Calculated properties

crystal; symmetry; method; N(E) within ~0.2 eV of E_F [states/eV per atom]; electron spin polarization in an energy window around E_F [%]; highest spin magnetic moment among all atomic sites [Bohr magnetons]; measured
LaMnSi2; #63; GGA-PBEsol; 0.443; -21.52; 1.788; ordered moment = 2.07 μB (for Mn, 2 K, neutron powder diffraction)